First-principles data

When CoMnS2 (Pmc21) is calculated with r2SCAN, the formation enthalpy is -0.79 eV/atom.
We ran r2SCAN on KO6Pb2Re (P21/m) and found that its density is 5.92 g/cm^3 and its cohesive energy per atom is 4.77 eV/atom.
When MnO4Sn (I41md) is calculated with a Pourbaix diagram (r2SCAN+rVV10, with tabulated energies of ions and oxides), the peak proportion of atoms other than oxygen and hydrogen passing into solution or the gas phase in the 1.23 to 1.8 V window at pH 0 is 50 %, the Pilling–Bedworth ratio for the O-containing solids formed at the material's least stable point from 1.23 to 1.8 V at pH 0 is 0.6 and the largest thermodynamic driving force for aqueous decomposition at pH 0 over the 1.23 to 1.8 V potential window is 0.18 eV/atom.
We ran r2SCAN on LiMo2O4 (P21/c) and found that its formation enthalpy is -2.02 eV/atom.
When Ba3Nb2O8 (R-3) is calculated with r2SCAN, the density is 5.31 g/cm^3 and the cohesive energy per atom is 6.37 eV/atom.
We ran r2SCAN on In5Ni2Sn (Amm2) and found that its volume is 21.2 Å3/atom.
We ran r2SCAN on B3Cr4Fe (I4/mcm) and found that its K_0 is 259 GPa.
We ran r2SCAN+rVV10 on SSe3Th2 (Pmn21) and found that its density is 8.27 g/cm^3 and its cohesive energy per atom is 6.11 eV/atom.
We ran r2SCAN on Mg3Ru4Sb3 (I4/mmm) and found that its total magnetic moment per atom is 0.00 μB per atom.
When tripotassium phosphide (K3P) (P63/mmc) (gap: G0W0, wavelength: 589, thickness: 500) is calculated with r2SCAN+rVV10 with independent particles and G0W0's gap, where absorption reaches 1 per μm (remark: by direct transitions alone, 0.11 eV above the indirect gap), the E(α = 1 μm⁻¹) is 1.21 eV.
We ran r2SCAN+U on CrMn2O6Ti (P1) and found that its volume is 10.4 Å3/atom.
When CsSnPO4 (P-1) is calculated with r2SCAN, the formation enthalpy is -2.18 eV/atom.